{"compound": "GeTiO4", "space_group": "Cmmm", "system": "on the lattice of GeSiO4", "method": "DFT (PBE)", "theoretical bandgap energy [eV]": 1.46}
{"compound": "LiLaIn6", "space_group": "P4/mmm", "system": "+3% uniaxial strain along [110]", "method": "RPBE", "electronic density of states near the Fermi level (within about 0.2 eV) [states/eV per atom]": 0.470}
{"compound": "Ti4ZnSnN2", "space_group": "P-6m2", "system": "-1% biaxial strain in the (0001) plane", "method": "optB86b-vdW", "mean atomic volume [Å³ per atom]": 13.5}
{"compound": "ilmenite-type MnSnO3", "space_group": "R-3", "system": "+3% biaxial strain in the (0001) plane, other dimensions held", "method": "DFT (PBE)", "net magnetic moment μ [μ_B/atom]": 0.00}
{"compound": "CsHgSbSe3", "space_group": "Cmc21", "system": "-2% biaxial strain in the (100) plane", "method": "DFT-LDA", "lattice parameter along the a axis [Å]": 4.275, "unit-cell parameter b [Å]": 14.94, "lattice parameter c [Å]": 10.88, "theoretical density [g/cm^3]": 6.617, "average distance from each atom to its closest neighbor [Å]": 2.780, "shortest Cs nearest-neighbour distance [Å]": 3.472}
{"compound": "rock-salt HfN", "space_group": "Fm-3m", "method": "RPBE", "electronic density of states near the Fermi level (within about 0.2 eV) [states/eV per atom]": 0.312, "mean Fermi velocity ⟨v_F⟩ [10⁵ m/s]": 10.73, "Hill-averaged shear modulus G_H [GPa]": 149.7, "VRH Young's modulus [GPa]": 377.1, "elastic stiffness c11 [GPa]": 551.3, "elastic stiffness c12 [GPa]": 116.7, "expt.": "shear modulus = 202 GPa (cubic), Young's modulus = 420 GPa (ceramic, 298 K, stoichiometric, porosity unknown), C11 = 679 GPa (rock salt), C12 = 119 GPa (295 K, neutron scattering)"}
{"compound": "ordered In0.25Ga0.25Al0.5P", "space_group": "Pm", "method": "GLLB-SC", "theoretical bandgap energy [eV]": 2.54}
{"compound": "RhCo3Ni4Al8", "space_group": "P4/mmm", "system": "+0.75% shear strain between [110] and [001]", "method": "DFT (PBE)", "electronic density of states near the Fermi level (within about 0.4 eV) [states/eV per atom]": 0.506}